Simulation summary

According to HSE06 hybrid DFT, beta-antimony dioxide (C2/c, #15) has a computed minimum direct band gap of 3.57 eV. Experimentally, SbO2 (Pna21) has a band gap of 3.26 eV (powder, UV-vis absorption at room temperature).

According to r2SCAN meta-GGA, AuCu3-type ThSn3 has a magnetic moment per atom of 0.0 Bohr magnetons per atom.

At the r²SCAN+rVV10 level, triclinic Cs2C7N10 (P1, #1) shows a bulk modulus B of 25 GPa.

At the HSE06 hybrid DFT level, monoclinic Fe2Cr3O8 (C2/m, #12) shows a computed E_gap of 1.9 eV.